Simulation summary

monoclinic TaCuO3 (C2/m) by DFT (r2SCAN) => mean atomic volume 14.5 A^3/atom
triclinic MnK4N3 (P-1) by DFT (r2SCAN) => density 2.02 g/cm³, atomisation energy per atom 2.88 eV/atom
ThICl3 (I212121), start: HSE06 by G0W0@HSE06 => lowest direct HSE06+G0W0 bandgap 5.63 eV, excess of the smallest direct quasiparticle bandgap over the fundamental one in one-shot GW from HSE06 0.22 eV
tetragonal IrFeSbO6 (P-421m) by DFT (r2SCAN) => ferromagnetic stabilization energy relative to the lowest competing magnetic order -137 meV per magnetic atom
cubic VO (Pm-3m) by DFT (PBE) => modulus of elasticity in shear 152 GPa, Young's modulus 381 GPa
orthorhombic VBr5 (Pmmn) by r²SCAN+D4 => density 3.77 g/cm³, energy relative to competing phases 54 meV per atom
orthorhombic Ta2CuSe4 (Pmc21) by DFT (r2SCAN) => density 8.48 g/cm³, energy relative to competing phases 17 meV per atom, atomisation energy per atom 5.06 eV/atom, electronic DOS g(E_F) 0.31 per eV per atom
trigonal ReVBr6 (P-31m) by r²SCAN+U+rVV10 => mean atomic volume 28.2 A^3/atom
rhombohedral NbEuN2 (R-3m) by DFT (PBE) => mean atomic volume 12.8 A^3/atom
monoclinic ordered Ba0.5Sr0.5I2 (Pm) by r²SCAN+rVV10 => E_form -2.00 eV/atom
orthorhombic PdCo2Ti3Sb3 (Imm2) by DFT (r2SCAN) => mean atomic volume 17.7 A^3/atom
hexagonal Sn2Pt3Pd3Si (P-62m) by DFT (r2SCAN) => mean atomic volume 16.3 A^3/atom
orthorhombic Al9Co3Er2 (Cmcm) by DFT (r2SCAN) (remark: 4f moments left out) => magnetization M 0.00 μB per atom
triclinic SeO2 (P1) by r²SCAN+rVV10 => density 3.69 g/cm³, energy relative to competing phases 40 meV per atom, atomisation energy per atom 3.51 eV/atom; vs observed: SeO2 (downeyite, P42/mbc): density = 4.161 g/cm³ (X-ray)
CeRu2P2 (I4/mmm) by DFT (r2SCAN) => E_form -1.11 eV/atom
CsAu4 (Cmcm) by DFT (r2SCAN) => E_form -0.20 eV/atom
cubic TlRbCs2Br6 (Fm-3m) by r²SCAN+rVV10 => mean atomic volume 40.8 A^3/atom
orthorhombic Ca(ClO4)2·4H2O (Fddd) by r²SCAN+D3 => calculated E_g^dir 6.37 eV
Mg2MnH7 (C2/c) by DFT (PBE) => mean atomic volume 7.4 A^3/atom
double perovskite MnZnGd2O6 by DFT (PBE) => E_form -2.55 eV/atom
CaFe2O4 (Cmc21) by hybrid DFT (HSE06) => maximum local magnetic moment 3.70 μ_B, magnetization 0.00 T, ferromagnetic stabilization energy relative to the lowest competing magnetic order -291 meV per magnetic atom; vs observed: CaFe2O4 (Pnma): ordered moment = 4 μB (for Fe, 4.2 K)
Si2H3ClF4 (R3m) by optB86b-vdW => magnetization M 0.00 μB per atom
rhombohedral In6Cd2Rh9Ba2 (R-3m) by DFT (r2SCAN) => mean atomic volume 19.5 A^3/atom
monoclinic EuNaBO3 (C2/m) by DFT (PBEsol) => f → unoccupied band transition energy within Hubbard-I 2.6 eV
tetragonal MnNiRb2Cl6 (P4/mmm) by r²SCAN+U+rVV10 => thermal pressure coefficient αK_T at 300 K calculated with r²SCAN+U 2.84 MPa/K
orthorhombic GaFeNiO4 (Imma) by DFT (PBE) => mean atomic volume 10.4 A^3/atom
hexagonal SnNi2Sb (P-6m2) by DFT (r2SCAN) => compression modulus 128 GPa
MgBeO2 (Cmc21) by hybrid DFT (HSE06) => mean atomic volume 8.5 A^3/atom
tetragonal TiCu2Rb2S4 (P42/mcm) by DFT (PBE) => magnetization M 0.00 μB per atom
rhombohedral ZnLa3NaO6 (R-3c) by r²SCANh => mean atomic volume 13.6 A^3/atom
LiFeAs (P4/nmm) by DFT (r2SCAN) => mean atomic volume 15.7 A^3/atom; vs observed: volume = 14.94 Å³/atom (100 K, diffraction)
orthorhombic Fe2O3 (Imma) by r²SCAN+U => density 4.82 g/cm³, energy relative to competing phases 37 meV per atom; vs observed: Fe2O3 (haematite, R-3c): density = 5.3 g/cm³ (specific gravity)